Simulation summary

Formula, Space group, experiment, Theory, Result
InVO4-I, -, "a = 10.271, b = 9.403, c = 7.038 Å (powder X-ray diffraction, on the paper's own axes)", HSE, cell parameter a 10.29 Å; unit-cell parameter b 9.426 Å; lattice parameter c 7.042 Å; β (conventional cell) 104.7 degrees
Cs2UO4, "Cmmm, No. 65", -, PBE0, calculated widest band gap in the vicinity of the Fermi level 4.683 eV; calculated energy gap between occupied and unoccupied states 4.683 eV